Compound  Space group  System  Theory  Remark  Result  measured
LuZrPtAu3  Cm  at 16 GPa  PBEsol  -  DOS at the Fermi level 0.342 states/eV per atom  -
InVC2  P3m1, trigonal  P3m1-type order, 50% pairs of dissimilar atoms  SevenNet-l3i5 (machine-learned potential)  -  volume per atom 13.9 Å^3/atom  -
NbMoN2  P-3m1  -  TPSS  -  electronic DOS in a window of about ±0.2 eV centered on the Fermi energy 0.387 states/eV per atom  -
CoPd2Fe  P2/m  -  PET-OMat-S (machine-learned potential)  -  GH 67.72 GPa; modulus of elasticity (Hill average) 178.5 GPa; Hill-averaged Poisson ratio 0.318; vL (polycrystal) 5.039 km/s; transverse elastic wave velocity in the polycrystal 2.604 km/s; Debye temperature ΘD from the average sound velocity 363.4 K  -
CuPt-ordered GaP0.5As0.5  R3m, rhombohedral  -  PBEsol  -  volumetric mass density 4.772 g/cm3; average nearest-neighbour interatomic distance 2.379 Å; lattice constant a 3.922 Å; unit-cell parameter c 19.23 Å; mean bond length between the Ga site and its 4 nearest neighbours 2.403 Å  -
In2GaAlP4  I-4  -  PET-OMat-S (machine-learned potential)  -  volume per atom 23.4 Å^3/atom  -
TlH2F  P4/mmm  -  HSE06  -  computed Eg 0.00 eV  -
Ba3Ti2SnO9  P4/mmm  at 4 GPa  rigid-ion Morse (force field)  -  volume per atom 12.9 Å^3/atom  -
PtAuCu2Zn4  Pmmm  -  PET-OMat-S (machine-learned potential)  -  volume per atom 14.3 Å^3/atom  -
Ga4NAs3  Cmmm, orthorhombic  at 12 GPa  LDA  -  electronic DOS in a window of about ±0.2 eV centered on the Fermi energy 0.318 states/eV per atom  -
TlGaTi2S6  Pmm2, orthorhombic  -1% axial strain in the [100] direction  PBEsol  -  maximum first-shell Ti–neighbour separation r_max 2.584 Å; mean strain normal to the load axis 0.510 %  -
Sr2TiFeO6  P4/mmm, tetragonal  -  r²SCAN+rVV10  -  net spin moment 0.38 μB/atom  -
CdIn  Cmmm, orthorhombic  -  PBE  -  computed Eg 0.00 eV  -
Hf2ZrSe6  P-3m1, trigonal  (0001)-plane biaxial strain: -0.8%  PBE+D3(BJ)  -  lattice constant a 3.692 Å; unit-cell parameter c 18.25 Å; volumetric mass density 7.106 g/cm3; average nearest-neighbour interatomic distance 2.667 Å; shortest Zr nearest-neighbour distance 2.677 Å; maximum first-shell Zr–neighbour separation r_max 2.677 Å  -
MnFe3  P2/m, monoclinic  -  MEAM (force field)  -  lowest q = 0 optical phonon frequency ν_opt (minus sign if imaginary) 112.5 cm-1  -
VNbO4  I41md, tetragonal  in the ferromagnetic phase  PBE  doubtful: it includes the strain energy of another functional's geometry  E_form -2.48 eV/atom  -
HfTi4Se10  P-3m1  -0.75% uniaxial strain along [1-100]  PBE+D3(BJ)  -  electronic DOS in a window of about ±0.4 eV centered on the Fermi energy 0.298 states/eV per atom; strain energy Es 0.496 meV/atom; stress along the uniaxial loading direction (positive for tension) -0.820 GPa  -
Nb3TiO8  C2/m, monoclinic  (001)-plane biaxial strain: -1.5%  PBE  -  lattice constant a 9.569 Å; lattice parameter b 5.865 Å; unit-cell parameter c 4.943 Å; volumetric mass density 5.443 g/cm3; average nearest-neighbour interatomic distance 2.019 Å; shortest Ti nearest-neighbour distance 2.011 Å  -
TaCuAl2  I-4m2, tetragonal  -  MACE-MPA-0 (machine-learned potential)  -  volume per atom 15.3 Å^3/atom  -
W2MoO9  Cmmm  +2% uniaxial strain along [010]  PBEsol  doubtful: the gap is so narrow that the bands may be inverted  conduction-band effective mass 0.22 m_0  -
CuAu-ordered InGaP2  P-4m2  -  LDA  without LO-TO splitting  highest optical phonon frequency at Γ 344 cm-1  InGaP2 (alloy, F-43m): highest zone-centre phonon 372 cm⁻¹ (infrared transmission)
ordered W0.75Mo0.25S1.25Se0.75  Pm, monoclinic  at 8 GPa  GFN1-xTB (tight binding)  -  volume per atom 16.1 Å^3/atom  -
ordered TlGaSe1.5Te0.5  P3m1, trigonal  -  HSE06  -  computed Eg 0.00 eV  -
RbYCr2O6  P4/mmm, tetragonal  -  PET-OMat-S (machine-learned potential)  -  single-crystal elastic constant C44 86.55 GPa  -
ordered GeS0.25Se0.75  Pm, monoclinic  +1% axial strain along [001] at fixed cross-section  LDA  -  strain energy Es 0.502 meV/atom; stress along the uniaxial loading direction (positive for tension) 0.745 GPa  -
ordered Sb2Se1.5Te1.25S0.25  -  2D slab, isotropic in-plane strain of +1%  PET-MAD-S 1.6 (machine-learned potential)  -  strain energy Es 0.685 meV/atom; average in-plane stress (tensile positive) 0.462 N/m  -
HfO2  P42/nmc, tetragonal  (001)-plane biaxial strain: +1%  PET-OMat-S (machine-learned potential)  without LO-TO splitting  highest optical phonon frequency at Γ 637 cm-1  unstrained HfO2 (P21/c): highest zone-centre phonon 773 cm⁻¹ (Raman scattering)
BaSrNBr  R3m, rhombohedral  -1.2% axial strain in the [0001] direction  HSE06@PBE  -  computed Eg 2.53 eV  -
Mo3ReS8  P-6m2  +1% uniaxial strain along [11-20]  PBE+D3(BJ)  -  unit-cell parameter c 23.92 Å; volumetric mass density 5.873 g/cm3; average nearest-neighbour interatomic distance 2.395 Å; shortest S nearest-neighbour distance 2.391 Å; maximum first-shell S–neighbour separation r_max 2.405 Å; mean strain normal to the load axis -0.173 %  -
GaAl2PAs2  P3m1, trigonal  +0.75% axial strain in the [0001] direction  LDA  -  mh* (harmonic average over directions) 0.160 m_0  -
Ge4SSeTe2  P1  -  LDA  -  E_form -0.15 eV/atom  -
Ti2PtZn  P4/mmm  -  PBEsol  -  E_form -0.54 eV/atom  -